[DFT (PBEsol)] beta-sodium disulfide, +1% isotropic strain within the (0001) plane: volume = 21.9 Å³ per atom; vs experimental value: unstrained NaS (R-3m): volume = 26.23 Å³/atom (diffraction)
[r2SCAN+rVV10] hexagonal Y₄C₂SbP (P-6m2): density of states within about 0.2 eV of the Fermi level = 0.306 states/eV per atom